DFT results

monoclinic Sc3Zr3Ni2 in Cm | r²SCAN (remark: the magnetic order is undecided) | maximum local magnetic moment 0.14 μ_B | Js 0.09 T | absolute DOS spin polarization at EF 6 % | energy gain of the FM state over the most stable alternative spin configuration 4 meV per magnetic atom
hexagonal Ti2Co3Ni3 in P-6m2 | r²SCAN | maximum local magnetic moment 1.31 μ_B | Js 0.41 T | absolute DOS spin polarization at EF 55 % | energy gain of the FM state over the most stable alternative spin configuration 45 meV per magnetic atom
cubic LiGdCu8Sb6F48 in Fm-3m | r²SCAN (remark: the magnetic order is undecided) | maximum local magnetic moment 6.86 μ_B | Js 0.14 T | energy gain of the FM state over the most stable alternative spin configuration 0.0 meV per magnetic atom
tetragonal Ni2Ir3Pt3 in P4/nmm | r²SCAN (remark: the magnetic order is undecided) | maximum local magnetic moment 1.02 μ_B | Js 0.29 T | absolute DOS spin polarization at EF 35 % | energy gain of the FM state over the most stable alternative spin configuration 1 meV per magnetic atom
trigonal KCa2La5Eu4 in P-3m1 | r2SCAN+rVV10 | maximum local magnetic moment 7.43 μ_B | Js 0.77 T | absolute DOS spin polarization at EF 22 % | energy gain of the FM state over the most stable alternative spin configuration 5 meV per magnetic atom
cubic LiNi2Al in Fm-3m | r²SCAN | maximum local magnetic moment 0.19 μ_B | Js 0.08 T | absolute DOS spin polarization at EF 40 % | energy gain of the FM state over the most stable alternative spin configuration 5 meV per magnetic atom
rhombohedral YCo14Ni6Al2B6 in R3m | r²SCAN | maximum local magnetic moment 1.62 μ_B | Js 0.85 T | absolute DOS spin polarization at EF 39 % | energy gain of the FM state over the most stable alternative spin configuration 20 meV per magnetic atom
CuBe4O5 in P42/mmc | r2SCAN+U | maximum local magnetic moment 0.66 μ_B | Js 0.00 T | energy gain of the FM state over the most stable alternative spin configuration -3 meV per magnetic atom
orthorhombic Bi3PdGe2O11 in Pnnn | r²SCAN (remark: the magnetic order is undecided) | maximum local magnetic moment 0.12 μ_B | Js 0.05 T | absolute DOS spin polarization at EF 1 %
monoclinic La5Ge3 in C2/m | r²SCAN (remark: the magnetic order is undecided) | maximum local magnetic moment 0.10 μ_B | Js 0.00 T | absolute DOS spin polarization at EF 0.00 %
Ba6Zn2MnHfMo2O18 in Immm | r2SCAN+U | maximum local magnetic moment 2.66 μ_B | Js 0.00 T | energy gain of the FM state over the most stable alternative spin configuration -3 meV per magnetic atom
trigonal NiAs2O6 in P-31m | r²SCAN | maximum local magnetic moment 1.71 μ_B | Js 0.00 T | energy gain of the FM state over the most stable alternative spin configuration -11 meV per magnetic atom [experimental value: ordered moment = 2.11 μB (for Ni, neutron powder diffraction)]